| Compound | Space group | Functional | Result | measured |
|---|---|---|---|---|
| B<sub>4</sub>W | P6<sub>3</sub>/mmc | rVV10 | unit cell dimension a 2.966 Å; c lattice constant 11.037 Å | - |
| NaP<sub>2</sub>S<sub>6</sub>Sm | P2<sub>1</sub>/c | DFT (PBE) | unit cell dimension a 11.987 Å; length of lattice vector b 7.417 Å; c lattice constant 11.176 Å; crystallographic angle β 112.49 degrees | - |
| TlBiTe2 | R-3m | BLYP | unit cell dimension a 4.714 Å; c lattice constant 24.772 Å | a = 4.526, c = 23.116 Å (CsCl2I type) |
| zinc blende AlP | - | r2SCAN meta-GGA | unit cell dimension a 5.479 Å | a = 5.451 Å (cubic) |
| NdPt<sub>2</sub> | Fd-3m | r2SCAN-L | unit cell dimension a 7.809 Å | a = 7.694 Å (C15 Cu2Mg type) |
| hcp Tb | - | r2SCAN meta-GGA | unit cell dimension a 3.625 Å; c lattice constant 5.783 Å | a = 3.605, c = 5.697 Å (α, hcp, 298 K) |
| magnesite (CMgO<sub>3</sub>) | R-3c | DFT (PBE) | unit cell dimension a 4.687 Å; c lattice constant 15.228 Å | a = 4.633, c = 15.016 Å (magnesite, synthetic) |
| Si | - | r2SCAN+rVV10 | unit cell dimension a 5.436 Å | a = 5.431 Å (298 K) |
| rock-salt CaS | Fm-3m | revPBE | unit cell dimension a 5.768 Å | a = 5.69 Å (cubic) |
| zinc blende HgSe | - | vdW-DF-cx | unit cell dimension a 6.165 Å | a = 6.09 Å (cubic) |
| D024 HfPd<sub>3</sub> | - | optB88-vdW | unit cell dimension a 5.653 Å; c lattice constant 9.282 Å | a = 5.593, c = 9.193 Å (D0_24) |
| rock salt CsF | Fm-3m | RPBE | unit cell dimension a 6.325 Å | a = 6.01 Å (cF8) |
| YAu2 | I4/mmm | SCAN | unit cell dimension a 3.705 Å; c lattice constant 8.950 Å | a = 3.691, c = 8.959 Å (MoSi2 type) |
| Au | - | SCAN | unit cell dimension a 4.092 Å | a = 4.07 Å (fcc, 298 K) |
| Be2SiO4 | R-3 | DFT (PBEsol) | unit cell dimension a 12.504 Å; c lattice constant 8.260 Å | a = 12.485, c = 8.264 Å (phenakite) |
| AlI<sub>3</sub> | P2<sub>1</sub>/c | r2SCAN-L | unit cell dimension a 9.782 Å; length of lattice vector b 6.265 Å; c lattice constant 12.176 Å; crystallographic angle β 108.04 degrees | - |
| argyrodite-type Ag<sub>7</sub>AsS<sub>6</sub> | - | BEEF-vdW | unit cell dimension a 10.762 Å | a = 10.475 Å (diffraction) |
| half-Heusler HfNiSn | - | BLYP | unit cell dimension a 6.208 Å | a = 6.084 Å (diffraction) |
| HfAg | P4/nmm | LAK | unit cell dimension a 3.463 Å; c lattice constant 6.830 Å | - |
| CaCu5-type LaNi5 | P6/mmm | revPBE | unit cell dimension a 5.039 Å; c lattice constant 4.012 Å | a = 5.012, c = 3.976 Å (diffraction) |
| NaSb | P2<sub>1</sub>/c | PBE0 | unit cell dimension a 6.803 Å; length of lattice vector b 6.329 Å; c lattice constant 12.494 Å; crystallographic angle β 117.63 degrees | a = 6.8, b = 6.34, c = 12.48 Å (experimental cell quoted from Crystal Structures 1, on the paper's own axes) |
| Al<sub>20</sub>LaTi<sub>2</sub> | Fd-3m | HSE06 hybrid DFT | unit cell dimension a 14.688 Å | a = 14.771 Å (298 K, diffraction) |
| EuGa2Se4 | Fddd | RPBE | unit cell dimension a 13.098 Å; length of lattice vector b 21.924 Å; c lattice constant 22.353 Å | a = 12.736, b = 21.336, c = 21.579 Å (diffraction, on the paper's own axes) |
| Ba3GeS5 | Pnma | BEEF-vdW | unit cell dimension a 12.235 Å; length of lattice vector b 9.653 Å; c lattice constant 8.795 Å | a = 12.053, b = 9.55, c = 8.598 Å (296 K, diffraction, on the paper's own axes) |